{"formula": "Y3InO6", "sg": "R-3", "xc": "r2SCAN", "theoretical band gap [eV]": 4.2, "measured": "Y1.5In0.5O3 (alloy, Ia-3): band gap 4.7 eV (film, UV-vis transmission)"}
{"formula": "MnRhAs", "sg": "P-62m", "xc": "r2SCAN", "net moment [μB/atom]": 0.0}